Simulation summary

- TaNbV₂O₈ [P1̄, No. 2], treated as non-magnetic: GGA-PBE lattice constant a 4.777 Å, cell length b 5.574 Å, unit cell dimension c 5.584 Å, calculated density 6.325 g cm⁻³, ⟨d_NN⟩ 1.982 Å
- InCuO [Aem2, No. 39]: GGA-PBEsol lattice constant a 10.47 Å, cell length b 6.290 Å, unit cell dimension c 6.012 Å, calculated density 6.522 g cm⁻³, ⟨d_NN⟩ 1.987 Å, minimum distance from In to its nearest neighbors 2.102 Å
- Nb₂CS₂, 2D form: LDA lattice constant a 3.225 Å, ⟨d_NN⟩ 2.313 Å, distance between the outermost atomic planes 5.621 Å, minimum distance from S to its nearest neighbors 2.474 Å, longest center-to-vertex distance in the S coordination polyhedron 2.474 Å
- Zr₂GaS₃ [P3̄m1, No. 164], at p = 0.5 GPa: GGA-PBE lattice constant a 3.717 Å, unit cell dimension c 9.905 Å, calculated density 4.881 g cm⁻³, ⟨d_NN⟩ 2.650 Å, avg. NN distance at the Ga site (12 neighbors) 3.327 Å
- SnGeSi₂O₈ [Pmmm, No. 47]: GGA-PBE lattice constant a 2.884 Å, cell length b 6.333 Å, unit cell dimension c 6.346 Å, calculated density 5.380 g cm⁻³, ⟨d_NN⟩ 1.858 Å
- Cs2TeI6 [Fm-3m]: r²SCAN lattice constant a 11.89 Å, calculated density 4.560 g cm⁻³, ⟨d_NN⟩ 3.234 Å; vs measured: a = 11.589 Å (10 K, time-of-flight neutron powder diffraction), density 4.7 g/cm³ (cubic)
- KNa3Ga6 [I4mm]: r²SCAN lattice constant a 5.960 Å, unit cell dimension c 13.65 Å, calculated density 3.607 g cm⁻³, ⟨d_NN⟩ 2.779 Å, minimum distance from Na to its nearest neighbors 3.103 Å, longest center-to-vertex distance in the Na coordination polyhedron 3.713 Å
- Mg₅Zn₃S₈ [R3m, No. 160], at p = 10 GPa: GGA-PBE lattice constant a 3.515 Å, unit cell dimension c 71.03 Å, calculated density 3.763 g cm⁻³, ⟨d_NN⟩ 2.500 Å, minimum distance from Mg to its nearest neighbors 2.503 Å, longest center-to-vertex distance in the Mg coordination polyhedron 2.573 Å